Simulation summary

crystal & symmetry & case & functional & remark & result & experiment \\
\hline
NiO & - & atomically thin sheet, under an in-plane biaxial strain of -1.5% & HSE03 & doubtful: the cells may be in different spin or electronic states, so their differences needn't come from the stated change & largest local spin magnetic moment μ$_{spin}$ 0.000 μ_B & - \\
V$_4$MnSb$_2$ & #140 & - & DFT (PBE) & - & largest local spin magnetic moment μ$_{spin}$ 0.000 μ_B & - \\
spinel CdCr$_2$S$_4$ & - & - & PBE+U & - & largest local spin magnetic moment μ$_{spin}$ 2.996 μ_B & ordered moment = 3 μB (normal cubic spinel, single crystal, for Cr, 2 K, SQUID magnetometry) \\
half-Heusler TbNiSb & - & - & DFT (PBEsol) & - & largest local spin magnetic moment μ$_{spin}$ 5.899 μ_B & - \\
VO$_2$ & #62 & - & DFT (PBEsol) & - & largest local spin magnetic moment μ$_{spin}$ 1.028 μ_B & - \\
LiLa2RuO6 & P21/c & +1.5% biaxial strain in the (100) plane & HSE06@PBE & not the ground state & largest local spin magnetic moment μ$_{spin}$ 1.928 μ_B & unstrained LiLa2RuO6 (P21/c): ordered moment = 2.2 μB (for Ru, give or take 0.2, by neutron diffraction) \\
Ca$_3$CoNiO$_6$ & #167 & - & r2SCAN meta-GGA & - & largest local spin magnetic moment μ$_{spin}$ 1.700 μ_B & - \\
NaInV$_2$O$_6$ & #15 & - & r2SCAN meta-GGA & - & largest local spin magnetic moment μ$_{spin}$ 0.000 μ_B & - \\
cubic CuCr$_2$O$_4$ & - & (111) in-plane biaxial strain of +0.75% & DFT (PBE) & - & largest local spin magnetic moment μ$_{spin}$ 2.631 μ_B; strain energy per atom 0.868 meV atom⁻¹; mean in-plane normal stress in the tension-positive convention 2.010 GPa & unstrained CuCr2O4 (Fddd): ordered moment = 2.61 μB (for Cr, 2 K, neutron powder diffraction) \\
Lu$_3$CrO$_6$ & #36 & - & r2SCAN meta-GGA & - & largest local spin magnetic moment μ$_{spin}$ 2.830 μ_B & - \\
VNi$_2$AlO$_6$ & #146 & - & PBE+U & - & largest local spin magnetic moment μ$_{spin}$ 1.789 μ_B & - \\
BaFe2N2O8 & P1 & - & PBE+U & - & largest local spin magnetic moment μ$_{spin}$ 3.720 μ_B & - \\